According to DFT (PBEsol), VCr3 (space group Immm, #71) has a density of states within about 0.2 eV of the Fermi level of 0.535 states/eV per atom, a mean Fermi velocity of 5.370 10⁵ m/s, a shear modulus (Hill average) of 112.0 GPa, a Young's modulus (Hill average) of 294.1 GPa, a Poisson's ratio (Hill average) of 0.312 and a longitudinal speed of sound in a polycrystal of 7.420 km/s. At the OFR2 level, D019 Fe3Sn shows a magnetic moment of 1.74 μB/atom. As measured, it has a net moment of 1.7 μB/atom (at 2 K, by SQUID magnetometry, on a single crystal). At the HSE06 hybrid DFT level, ordered Rb0.5Li0.5O (space group P63/mmc, #194) shows a computed smallest direct gap of 3.115 eV. At the r²SCAN+SOC level, Sn3Te2Se (space group R32, #155) shows a formation energy of -0.14 eV/atom. At the HSE06 hybrid DFT level, HfTiSe2Te2 (space group P3m1, #156) (biaxially strained by -1% in the (0001) plane) shows a density of states within about 0.2 eV of the Fermi level of 0.191 states/eV per atom. At the HSE06 hybrid DFT level, B19 TiPd (space group Pmma) (-1.2% biaxial strain in the (100) plane) shows a computed band gap of 0.00 eV. According to LDA (VWN), Ti2IrNi3 (space group R-3m) has a density of states within about 0.2 eV of the Fermi level of 1.266 states/eV per atom. According to PET-OMAD-S (machine-learned potential), ordered Ge0.5Si1.5C3 (space group Cm, #8) (pressurized to 10 GPa) has a volume of 9.3 Å³/atom.